Computed values

compound  space group  case  theory  remark  result  experiment
Fe4CoNi5  P4/mmm  -  PBEsol  -  net magnetic moment μ 1.5 μ_B/atom  -
cubic barium metatitanate  Pm-3m  -  PBE  -  lowest optical-branch frequency at the BZ center (negative for an imaginary mode) -249.4 cm⁻¹  -
cubic cadmium difluoride  -  (111) in-plane biaxial strain of -2%  PBE  -  elastic strain energy 3.184 meV atom⁻¹; ⟨σ∥⟩ (tension positive) -1.713 GPa  -
RbLiTaNbO6  R3  using the KLiTaNbO6 cell parameters  PBEsol  -  computed Eg^dir 2.554 eV  -
K4PBr  R-3m  -  PBEsol  -  formation enthalpy -0.7 eV/atom  -
wurtzite gallium(III) antimonide  -  (10-10) in-plane biaxial strain of -3%  r2SCAN  doubtful: the gap is so narrow that the bands may be crossed or inverted  computed Eg^dir 0.054 eV  GaSb (P63mc): band gap 0.84 eV (nanostructure, monochromated valence EELS onset)
Li5InN2Te  P4/mmm  -  PET-OMat-S (machine-learned potential)  -  lowest optical-branch frequency at the BZ center (negative for an imaginary mode) 100.3 cm⁻¹  -
NbWO5  I4mm  -  PW91  -  formation enthalpy -2.4 eV/atom  -
ZrNbMo2N4  P2/m  -  PBEsol  -  computed band gap Eg 0.0 eV  -
HfTi3Si4  Pm  +1% uniaxial strain along [010]  PET-OMat-S (machine-learned potential)  -  elastic strain energy 0.934 meV atom⁻¹; tension-positive uniaxial stress 1.851 GPa  -
ScAlN2  R-3m  -  PET-OMat-S (machine-learned potential)  -  lowest optical-branch frequency at the BZ center (negative for an imaginary mode) 205.8 cm⁻¹  -
Ga2SeS  -  sheet, +4.5% in-plane biaxial strain  HSE06@PBE  doubtful  conduction band minimum below the vacuum level 4.1 eV  -